DFT results

Q: What does PET-OMAD-S+D3(BJ) (machine-learned potential) give for Ga<sub>2</sub>TeSe (No. 187) (uniaxially strained by +2% along [11-20])?
A: The volume is 25.7 Å³ per atom.

Task: estimate the optB86b-vdW+U result for GaLiO<sub>2</sub> (No. 99).
Answer: volume 13.1 Å³ per atom
In the lab, GaLiO2 (Pna21) shows a volume of 10.75 Å³/atom (diffraction).